## Pb2NbTaO6 (space group P4/mmm)
r2SCAN meta-GGA results
average DOS within approximately ±0.2 eV of the Fermi level: 0.416 states/eV per atom

## WSnSeS3, atomically thin sheet
DFT-LDA results
remark: doubtful: it includes the strain energy of another functional's geometry
enthalpy of formation: -0.3 eV per atom

## In2Al3As3Sb2 (space group Imm2), +1% biaxial strain in the (001) plane
HSE06 hybrid DFT results
calculated min. direct gap: 1.032 eV
E_strain: 1.431 meV/atom
mean in-plane stress (negative in compression): 0.897 GPa

## triclinic Ba2Cu2Cd2Te5 (space group P1, No. 1)
DFT (PBEsol) results
energy difference ΔE with respect to the C2/m ordered configuration: 36.95 meV/atom

## monoclinic NaH2I (space group P2_1/m, No. 11)
SCAN+rVV10 results
effective mass of electrons: 0.54 m_0

## CsCd4Bi3 (space group P4/mmm)
DFT (PBEsol) results
remark: doubtful: it relaxed to a cell whose proportions differ from the given one's by over 8%
volume per atom: 32 Å3/atom

## hexagonal Ti6Ge2Si (space group P-62m, No. 189)
r2SCAN meta-GGA results
volume per atom: 16 Å3/atom

## monoclinic Pt2TaS6 (space group C2/m, No. 12)
r2SCAN-L results
remark: doubtful: it includes the strain energy of another functional's geometry
enthalpy of formation: -0.6 eV per atom

## C2N2Te3 (space group Pnma)
mTASK results
effective mass of electrons: 0.68 m_0

## orthorhombic Y2Al3 (space group Cmcm, No. 63), on the lattice of Y2Ga3
r2SCAN meta-GGA results
bulk elastic modulus: 86 GPa

## triclinic C14H14N4O6 (space group P-1, No. 2), at 6 GPa
TPSSh results
calculated band gap: 2.9 eV

## tetragonal Rb5AuO2Se (space group P4/mmm, No. 123)
MACE-MPA-0 (machine-learned potential) results
enthalpy of formation: -1.1 eV per atom

## monoclinic ZrTiS3Se (space group Cm, No. 8)
rev-vdW-DF2 results
enthalpy of formation: -1.5 eV per atom

## V7Ru (space group I4/mmm), -3% uniaxial strain along [001]
DFT (PBEsol) results
average DOS within approximately ±0.2 eV of the Fermi level: 1.004 states/eV per atom
E_strain: 8.552 meV/atom
σ (uniaxial, tension positive): -7.619 GPa

## CaAs (space group P-62m)
DFT-LDA results
enthalpy of formation: -1.1 eV per atom

## tetragonal Ni5LiP (space group P4/mmm, No. 123), +1.5% uniaxial strain along [110]
r2SCAN meta-GGA results
net magnetic moment μ: 0.2 μB/atom

## monoclinic RuFeP4 (space group P2/m, No. 10), +2% biaxial strain in the (001) plane, other dimensions held
r2SCAN+rVV10 results
remark: doubtful
reciprocal of the direction-averaged inverse hole effective mass: 0.703 m_0

## rhombohedral Zn3Al2O6 (space group R3m, No. 160)
r2SCAN meta-GGA results
bulk elastic modulus: 185 GPa

## monoclinic SbGaCl6 (space group C2, No. 5)
PET-MAD-S 1.6+D3(BJ) (machine-learned potential) results
volume per atom: 26 Å3/atom
experiment: SbGaCl6 (P21/c): volume = 29.48 Å³/atom (diffraction)

## Hf3Si5C8 (space group P3m1)
PET-OMAD-S (machine-learned potential) results
bulk elastic modulus: 176 GPa

## tetragonal Fe3Pb (space group P4mm, No. 99)
DFT (PBEsol) results
remark: not the ground state; doubtful: it relaxed to a cell whose proportions differ from the given one's by over 8%
enthalpy of formation: 0.5 eV per atom

## trigonal hafnium tungstate (space group P-3m1, No. 164), -1% biaxial strain in the (0001) plane
rev-vdW-DF2 results
E_strain: 1.018 meV/atom
mean in-plane stress (negative in compression): -1.149 GPa

## FePt5Zn4 (space group P4/mmm)
DFT (PBEsol) results
lowest Γ-point phonon frequency excluding acoustic modes (imaginary reported as negative): 42.71 cm-1

## monoclinic KTiSe2 (space group C2/c, No. 15), on the lattice of RbTiSe2
HSE06 hybrid DFT results
calculated band gap: 1.9 eV

## tetragonal RuCo2Al3 (space group P4/mmm, No. 123)
DFT (PBEsol) results
enthalpy of formation: -0.6 eV per atom

## Ba2CoPtN (space group P4/mmm), at 6 GPa
PBEsol+DMFT results
calculated band gap: 0.0 eV

## monoclinic Ti4PtS10 (space group C2/m, No. 12)
r2SCAN+rVV10 results
reciprocal of the direction-averaged inverse hole effective mass: 0.338 m_0

## V8CrMo (space group C2/m)
DFT (PBEsol) results
average DOS within approximately ±0.2 eV of the Fermi level: 1.363 states/eV per atom

## orthorhombic AuBiOS (space group Cmme, No. 67)
DFT (PBEsol) results
volume per atom: 18 Å3/atom

## rhombohedral K2MnGeF6 (space group R-3, No. 148), spins up-up-down
AM05 results
largest local spin magnetic moment μ_spin: 4.530 μB
energy relative to the ferromagnetically initialized state: -4.019 meV per Mn atom

## trigonal Na2TiN2 (space group P-3m1, No. 164)
r2SCAN meta-GGA results
volume per atom: 15 Å3/atom

## tetragonal FeCo4Ga5 (space group P4/mmm, No. 123)
PBEsol+DMFT results
largest persistent d-electron local moment in the paramagnet: 1.522 μB
largest equal-time local magnetic moment of any d shell: 2.156 μB
mass enhancement m*/m: 2.604